We ran DFT (PBEsol) on bismuth-IV (biaxially strained by +0.5% in the (100) plane) and found that its theoretical band-gap energy is 0.0 eV. Experimentally, Bi (phase not stated) has a band gap of 0.8 eV (monolayer, planar honeycomb bonded to SiC(0001), topologically nontrivial gap). We ran HSE06@PBE on cadmium metaarsenate (P$\bar{3}$1m) and found that its theoretical band-gap energy is 3.9 eV. When HfPtSe$_{2}$Te$_{2}$ (Pm) (at the lattice parameters of HfZrSe$_{2}$Te$_{2}$) is calculated with DFT-LDA, the theoretical band-gap energy is 0.0 eV. We ran MS2 on ReMoO6 (P4/mmm) (at 2.5 GPa) and found that its theoretical band-gap energy is 0.0 eV. We ran DFT (PBEsol) on Cs$_{2}$Pb$_{2}$Cl$_{3}$Br$_{3}$ (Pmmm) (under uniaxial strain of +2.4% in the [010] direction) and found that its theoretical band-gap energy is 1.4 eV. When unstrained CsPbBr1.5Cl1.5 (alloy, Pnma) is measured, the band gap is 2.6 eV (diffuse reflectance). We ran HSE06@PBE on K$_{2}$CdSe$_{2}$O$_{6}$ (R$\bar{3}$m) (biaxially strained by +1% in the (0001) plane) and found that its theoretical band-gap energy is 4.9 eV. Measurements on unstrained K2CdSe2O6 (R-3m) find a band gap of 4.77 eV (powder, UV-vis diffuse reflectance). When W3MoSe4Te4 (P3m1) (-2% biaxial strain in the (0001) plane) is calculated with HSE06@PBE, the theoretical band-gap energy is 0.9 eV. We ran HSE06@PBE on MgZnSiGeO$_{6}$ (R3) (under uniaxial strain of +1% in the [0001] direction) and found that its theoretical band-gap energy is 5.2 eV. When CuP$_{2}$VSe$_{6}$ (C2) is calculated with DFT-LDA, the theoretical band-gap energy is 0.0 eV. When delta-molybdenum mononitride (P6$_{3}$mc) (+1% biaxial strain in (0001), no Poisson relaxation) is calculated with DFT (PBE), the theoretical band-gap energy is 0.0 eV. In experiments on unstrained MoN (hexagonal, ordered, P63mc), the band gap is 0 eV (a metal, no gap). We ran DFT (PBEsol) on a sheet of TaWMoS6 (-1.2% biaxial strain in its plane) and found that its theoretical band-gap energy is 0.0 eV. When Sr2ZrTiO6 (I4/m) is calculated with HSEsol, the theoretical band-gap energy is 4.2 eV. When Li$_{5}$PO (F$\bar{4}$3m) is calculated with PBE+D3, the theoretical band-gap energy is 0.7 eV. When InGaN2 (P3m1) is calculated with DFT-LDA, the theoretical band-gap energy is 0.2 eV. When In0.5Ga0.5N (alloy, wurtzite, P63mc) is measured, the band gap is 1.75 eV (film, 295 K, optical absorption). We ran HSE06@PBE on MgCd2Zn3O6 (R3) and found that its theoretical band-gap energy is 2.1 eV. We ran HSE06@PBE on Cd$_{5}$HgTe$_{6}$ (P3m1) and found that its theoretical band-gap energy is 1.2 eV.